| crystal | symmetry | case | functional | remark | result | observed |
|---|---|---|---|---|---|---|
| Mo₂Nb | No. 164 | - | MACE-MPA-0 (machine-learned potential) | - | average volume per atom 16.5 A^3/atom | - |
| AsCrInO₆ | No. 149 | - | r2SCAN meta-GGA | doubtful: it includes the strain energy of another functional's geometry | formation energy referenced to the P-31m phases of In₂CrO₆ and As₂CrO₆ -49.50 meV atom⁻¹ | - |
| rutile TiO2 | P42/mnm | (001) surface, 7.4 Å film | HSE06 hybrid DFT | - | valence band maximum below the vacuum level 6.64 eV | ionisation energy 7.36 eV (single crystal, (001) face, photoelectron spectroscopy) |
| MgZnO2 | P3m1 | (11-20) surface, 6.6 Å film | HSE06@PBE | - | calculated VBM–CBM gap 3.78 eV | MgZnO2 (alloy, P63mc): band gap 4.5 eV (film) |
| CdHgS₃Zn (010) | No. 8 | 8.1 Å thick film | PET-OMat-S (machine-learned potential) | - | surface energy per unit area 0.27 J/m² | - |
| BiSbTe3 | C2/m | - | DFT (PBEsol) | doubtful: it relaxed to a cell whose proportions differ from the given one's by over 8% | D(E) averaged from about 0.4 eV below to about 0.4 eV above EF 0.282 states/eV per atom | - |
| Ge₃N₈Zr₃ | No. 166 | neutral Zr vacancy (6-fold site), supercell size: 28 atoms | DFT (PBEsol) | - | mean radial shift ⟨Δr⟩ of the defect's first neighbours (negative if inward) 0.069 Å; maximum host-atom displacement Δr_max 0.082 Å | - |
| AsIn₃P₂ (100) | No. 44 | 6.3 Å thick film | PBE0 | - | E_vac − E_CBM 3.95 eV | - |